According to DFT (PBEsol), the (11-20) face of Ga4InSb5 (R3m) (8.8 Å thick film) has a surface formation energy of 0.49 J m-2.

At the SCAN level, Ni2PdPtSi3Ge (Pm) shows a DOS within ~0.4 eV of EF of 0.257 states/eV per atom.

According to HSE06@PBE, the (110) face of silver indium telluride chalcopyrite (4.5 Å thick film) has a calculated Eg of 2.29 eV. In experiments on bulk AgInTe2 (I-42d), the band gap is 1.03 eV.

According to DFT (PBEsol), the neutral O vacancy in rutile-type chromium dioxide (calculated in a cell of 24 atoms) has a DOS within ~0.4 eV of EF of 0.359 states/eV per atom, a spin polarisation of the electronic states near the Fermi level of 95.22 %, a cell spin magnetic moment of 18 Bohr magnetons and a largest local spin magnetic moment μ_spin of 1.807 Bohr magnetons.

At the WC level, the (001) face of nickel (Fm-3m) (10.4 Å thick film) (remark: doubtful: it includes the strain energy of another functional's geometry) shows a surface formation energy of 2.61 J m-2. In experiments on Ni (Fm-3m), the mean surface energy is 2.28 J/m².

At the DFT (PBEsol) level, Hf3Ge3N4O6 (Amm2) (remark: doubtful: the cell and its end members may not have kept one structure) shows a formation energy referenced to the Cmcm phases of Hf3N2O3 and Ge3N2O3 of 103.8 meV/atom.

At the SevenNet-l3i5 (machine-learned potential) level, Sn substituting for Cr in CuAlCr4S8 (I-4m2) (1 in 8) shows a substitution energy E_sub of 1.42 eV.

At the DFT (PBEsol) level, Ga2PAs (P3m1) shows a formation energy from the elements of -0.34 eV per atom.

According to DFT (PBE), the neutral C vacancy (next to 2 Ta and 4 Zr) in TaZrC2 (P4/mmm) (32-atom cell, chemical potentials of the pure elements) has an energy of formation of 0.94 eV.

At the DFT (LDA) level, PtZrSiGe (Pmm2) shows a mean bond length at the Ge site for 8-fold coordination of 2.708 Å.

At the DFT (PBE) level, the (100) face of BiBa4Sb (I4mm) (8.0 Å thick film) shows a surface formation energy of 0.39 J m-2.

At the PET-OMAD-S (machine-learned potential) level, CuBaP (P6_3/mmc) shows an average volume per atom of 22.5 A^3/atom.